With optB88-vdW, we obtain for β-O in R-3m a volume of 13.9 Å³ per atom. Calculations on C52H32N6 in P-1 (at 1 GPa) with r²SCAN+D3(BJ) (remark: doubtful: the cell isn't fully relaxed) yield a volume of 9.4 Å³ per atom. Experiment gives C52H32N6 (P-1) at ambient pressure a volume of 10.63 Å³/atom (295 K, diffraction). With mBJ, we obtain for InScAl2N4 in P3m1 a calculated band gap of 2.51 eV. With PBEsol, we obtain for Mn2FeRh2CoAl2 in P-4m2 an elastic constant C13 of 168.1 GPa, an elastic constant C33 of 282.3 GPa, an elastic constant C44 of 142.6 GPa, a largest spin moment on one atom of 2.938 μB, a Poisson's ratio (Hill average) of 0.296 and a longitudinal speed of sound in a polycrystal of 6.393 km/s.